{"formula": "AgHIF", "sg": "Cmc21", "xc": "r2SCAN+rVV10", "cell volume per atom [Å3/atom]": 20.4}
{"formula": "Ti9V9Zn17Ga37", "sg": "Immm", "xc": "r2SCAN", "cell volume per atom [Å3/atom]": 14.7}
{"formula": "Tb₃InSe₆", "sg": "No. 58", "xc": "r2SCAN", "cell volume per atom [Å3/atom]": 24.5}
{"formula": "LaBiAl₂O₆", "sg": "No. 36", "xc": "r2SCAN", "cell volume per atom [Å3/atom]": 11.0}
{"formula": "Cd₂Ga₂Te₅", "sg": "No. 5", "xc": "r2SCAN+rVV10", "cell volume per atom [Å3/atom]": 32.6}
{"formula": "ordered In₂Te₀.₅Se₂.₅", "sg": "No. 1", "xc": "r2SCAN", "cell volume per atom [Å3/atom]": 28.4}
{"formula": "V₂Te", "sg": "No. 59", "xc": "r2SCAN", "cell volume per atom [Å3/atom]": 18.0}
{"formula": "Ho₂(SeO₃)₃", "sg": "No. 176", "xc": "r2SCAN+rVV10", "cell volume per atom [Å3/atom]": 17.0}
{"formula": "Na₃Ta₃W₈N₁₆", "sg": "No. 166", "xc": "r2SCAN+rVV10", "cell volume per atom [Å3/atom]": 11.1}
{"formula": "Mg₂Ti₃Ga₂C₂", "sg": "No. 164", "xc": "r2SCAN", "cell volume per atom [Å3/atom]": 14.9}
{"formula": "Co₃Ir₂Zn₂Ga₄", "sg": "No. 164", "xc": "PBEsol", "cell volume per atom [Å3/atom]": 13.3}
{"formula": "Ca2Nb2O7", "sg": "Fd-3m", "lab value": "volume = 12.56 Å³/atom (diffraction)", "xc": "r2SCAN", "cell volume per atom [Å3/atom]": 12.9}
{"formula": "Ba₄Sr₄Y₄Al₃SiO₁₇N₂F", "sg": "No. 8", "xc": "r2SCAN", "cell volume per atom [Å3/atom]": 14.1}
{"formula": "Cd₂Zn₂AsPI₂", "sg": "No. 7", "xc": "r2SCANh", "cell volume per atom [Å3/atom]": 29.5}
{"formula": "GeS₂", "sg": "No. 72", "lab value": "GeS2 (I-42d): volume = 22.88 Å³/atom (diffraction)", "xc": "r2SCAN+rVV10", "cell volume per atom [Å3/atom]": 25.7}
{"formula": "ZnGeN2", "sg": "Pca21", "lab value": "ZnGeN2 (Pna21): volume = 11.40 Å³/atom (diffraction)", "xc": "r2SCAN", "cell volume per atom [Å3/atom]": 11.3}